Task: estimate the GGA-PBEsol result for Ta7Nb2Cd3P6S6 (space group P-62m).
Answer: volume 18 Å³/atom

Q: What does HSE give for tetragonal SnSiO4 (space group #141)?
A: The volume is 11 Å³/atom.

Task: estimate the r²SCAN result for rhombohedral CsKSi2 (space group #146).
Answer: volume 36 Å³/atom

Task: estimate the r²SCAN result for orthorhombic Nb2CoAl3 (space group #63).
Answer: volume 15 Å³/atom

Q: What does r²SCAN give for body-centered cubic V (NM calculation)?
A: The volume is 13 Å³/atom.
In experiments on V (Im-3m), the volume is 13.86 Å³/atom (diffraction).

Q: What does r²SCAN give for orthorhombic Ba2Ga2O5 (space group #74)?
A: The volume is 14 Å³/atom.

Task: estimate the r²SCAN result for triclinic LaY35UMo5O72 (space group #1).
Answer: volume 14 Å³/atom

Q: What does r2SCAN+rVV10 give for monoclinic Sr3IrO6 (space group #14)?
A: The volume is 15 Å³/atom.

Task: estimate the r²SCAN result for monoclinic BiO2 (space group #15).
Answer: volume 14 Å³/atom
Experiment gives BiO2 (P21/m) a volume of 23.80 Å³/atom (298 K, diffraction).

Task: estimate the HSEsol result for orthorhombic ZnBe2O3 (space group #36).
Answer: volume 8 Å³/atom

Q: What does GGA-PBEsol give for Ca4ScGa2AlO10 (space group P21/c)?
A: The volume is 12 Å³/atom.

Q: What does r²SCAN give for ZnGeF6 (space group R-3)?
A: The volume is 12 Å³/atom.

Q: What does r²SCAN give for hexagonal Au7Hg (space group #187)?
A: The volume is 18 Å³/atom.

Task: estimate the r²SCAN result for monoclinic La4Si2O8NF (space group #4).
Answer: volume 15 Å³/atom

Q: What does HSE give for trigonal TlZn2RhSe4 (space group #164)?
A: The volume is 23 Å³/atom.

Task: estimate the r²SCAN result for tetragonal Ni2Hf7O12 (space group #119).
Answer: volume 12 Å³/atom

Q: What does r²SCAN give for monoclinic MgZrTa2O8 (space group #15)?
A: The volume is 12 Å³/atom.

Q: What does r²SCAN give for trigonal Zr11C10O2 (space group #164)?
A: The volume is 13 Å³/atom.

Q: What does r²SCAN give for trigonal Al2GeTe (space group #156)?
A: The volume is 28 Å³/atom.

Task: estimate the r2SCAN+D4 result for rhombohedral Sb9Te4 (space group #166).
Answer: volume 31 Å³/atom

Q: What does r²SCAN give for rhombohedral ScAlF6 (space group #148)?
A: The volume is 13 Å³/atom.

Q: What does r²SCAN give for orthorhombic TaNiAl (space group #63)?
A: The volume is 14 Å³/atom.

Q: What does r2SCAN+rVV10 give for Cs20Li2Ag8BiTa9Te40 (space group F222)?
A: The volume is 40 Å³/atom.

Q: What does r2SCAN+rVV10 give for orthorhombic SiTeSe (space group #24)?
A: The volume is 29 Å³/atom.

Q: What does r2SCAN+rVV10 give for monoclinic Cs5As3O10 (space group #15)?
A: The volume is 22 Å³/atom.

Q: What does r2SCAN+rVV10 give for monoclinic Bi3O4I (space group #13)?
A: The volume is 20 Å³/atom.

Task: estimate the r²SCAN result for Nd10SiO4(AsO4)9 (space group I-4).
Answer: volume 13 Å³/atom

Task: estimate the r²SCAN result for orthorhombic Ni5Ga4As2 (space group #71).
Answer: volume 15 Å³/atom

Task: estimate the r2SCANh result for tetragonal Th2MgZnAs2N2 (space group #115).
Answer: volume 20 Å³/atom

Q: What does rev-vdW-DF2 give for Mo3O8(NO3)2 (space group Imm2)?
A: The volume is 12 Å³/atom.

Q: What does r²SCAN give for rhombohedral Hf4Ta4C7 (space group #160) (NM calculation)?
A: The volume is 12 Å³/atom.

Task: estimate the r²SCAN result for orthorhombic TlReO3 (space group #63).
Answer: volume 16 Å³/atom